Simulation summary

When Mg<sub>2</sub>Na<sub>2</sub>CSe in Pmm2, orthorhombic is calculated with PBE+D3 (remark: doubtful: it includes the strain energy of another functional's geometry), the formation energy is -0.1 eV atom⁻¹.
When AlGa<sub>5</sub>P<sub>3</sub>Sb<sub>3</sub> in P3m1, trigonal is calculated with DFT (LDA) (remark: doubtful: it includes the strain energy of another functional's geometry), the formation energy is -0.2 eV atom⁻¹.
We ran DFT-PBEsol on Pd4GeSi3 in Pm (remark: doubtful: it includes the strain energy of another functional's geometry) and found that its formation energy is -0.6 eV atom⁻¹.
In experiments on Cu3AsS4 (Pmn21), the formation enthalpy is -172.2 kJ/mol (powder, 298 K, EMF). We ran PET-OMat-S (machine-learned potential) on Cu<sub>3</sub>AsS<sub>4</sub> in P-43m, cubic and found that its formation energy is 0.0 eV atom⁻¹.
We ran PET-MAD-S 1.6 (machine-learned potential) on GaIn2N3 in P3m1 and found that its formation energy is -0.2 eV atom⁻¹.
We ran DFT-PBEsol on Ba3Sn2O7 in I4/mmm and found that its formation energy is -2.4 eV atom⁻¹.
As measured, GeSb4Te7 (P-3m1) has a formation enthalpy of -135.32 kJ/mol (layered tetradymite-like, 298 K, silver-saturated, extrapolated from 455-505 K, EMF of galvanic cells). When trigonal GST-147 is calculated with vdW-DF-cx, the formation energy is -0.1 eV atom⁻¹.
When Ni<sub>2</sub>CoFe in Fm-3m, cubic is calculated with DFT-PBE, the formation energy is 0.1 eV atom⁻¹.
We ran PET-OMAD-S (machine-learned potential) on Al<sub>3</sub>B<sub>3</sub>N<sub>4</sub>As<sub>2</sub> in Cm, monoclinic and found that its formation energy is -0.4 eV atom⁻¹.
We ran DFT-PBEsol on ZrHfCaBaO<sub>6</sub> in F-43m, cubic and found that its formation energy is -3.4 eV atom⁻¹.
When spinel zinc gallate in Fd-3m, cubic is calculated with DFT-r2SCAN, the formation energy is -2.0 eV atom⁻¹.
When MoC2 in I4/mmm is calculated with DFT-PBEsol, the formation energy is 0.9 eV atom⁻¹.
Experimentally, SnF2 (C2/c) has a formation enthalpy of -2.24 eV/atom (298.15 K). We ran PET-MAD-S 1.6 (machine-learned potential) on orthorhombic stannous fluoride and found that its formation energy is -2.4 eV atom⁻¹.
When Zn<sub>4</sub>Fe<sub>3</sub> in C2/m, monoclinic is calculated with MACE-MPA-0 (machine-learned potential) (remark: doubtful: it relaxed to a cell whose proportions differ from the given one's by over 8%), the formation energy is 0.1 eV atom⁻¹.
We ran DFT-PBE on ZrHfGe<sub>2</sub>O<sub>8</sub> in P422, tetragonal (remark: doubtful: it includes the strain energy of another functional's geometry) and found that its formation energy is -2.5 eV atom⁻¹.
We ran DFT-PBEsol on Cu<sub>3</sub>Ru in C2/m, monoclinic and found that its formation energy is 0.2 eV atom⁻¹.
When CuPtLi in Imma, orthorhombic is calculated with DFT-PBE, the formation energy is -0.3 eV atom⁻¹.
We ran PET-MAD-S 1.6 (machine-learned potential) on lithium thioindate in P3m1, trigonal and found that its formation energy is -1.1 eV atom⁻¹.
We ran DFT-PBEsol on Ge<sub>2</sub>AlTaO<sub>6</sub> in P4/mmm, tetragonal and found that its formation energy is -2.1 eV atom⁻¹.
When Mg2ZnAs2 in I4/mmm is calculated with PET-OMat-S (machine-learned potential), the formation energy is -0.3 eV atom⁻¹.
We ran PBE+U on TlPdEu in Pnma, orthorhombic and found that its formation energy is -0.6 eV atom⁻¹.
When Hf<sub>2</sub>SrBaO<sub>6</sub> in Imm2, orthorhombic is calculated with MS2 (remark: doubtful: it includes the strain energy of another functional's geometry), the formation energy is -3.6 eV atom⁻¹.
When Pt<sub>2</sub>TiSe<sub>6</sub> in P-3m1, trigonal is calculated with DFT-PBE (remark: doubtful: it includes the strain energy of another functional's geometry), the formation energy is -0.6 eV atom⁻¹.
We ran DFT-r2SCAN on Hf<sub>3</sub>ZrO<sub>8</sub> in Cmmm, orthorhombic and found that its formation energy is -3.7 eV atom⁻¹.
We ran AM05 on Sc2InGaO6 in R3 (remark: doubtful: it includes the strain energy of another functional's geometry) and found that its formation energy is -2.6 eV atom⁻¹.
We ran MACE-MPA-0 (machine-learned potential) on Mo<sub>2</sub>TaB<sub>6</sub> in P6/mmm, hexagonal and found that its formation energy is -0.4 eV atom⁻¹.
We ran DFT-PBE on Al3P2As in P3m1 and found that its formation energy is -0.6 eV atom⁻¹.
We ran DFT-r2SCAN on Hg4SSe3 in P3m1 (remark: doubtful) and found that its formation energy is -0.2 eV atom⁻¹.
When AlNi<sub>6</sub>Au in P4/mmm, tetragonal is calculated with DFT-PBE (remark: doubtful: it includes the strain energy of another functional's geometry), the formation energy is -0.2 eV atom⁻¹.
We ran PBE+D3(BJ) on GaSb3Te6 in Cm and found that its formation energy is -0.1 eV atom⁻¹.
When Zn<sub>6</sub>CdSe<sub>3</sub>Te<sub>4</sub> in R3m, rhombohedral is calculated with PET-MAD-S 1.6 (machine-learned potential), the formation energy is -0.7 eV atom⁻¹.
When Ga7PSb6 in R3m is calculated with r2SCAN+SOC (remark: doubtful: it includes the strain energy of another functional's geometry), the formation energy is -0.2 eV atom⁻¹.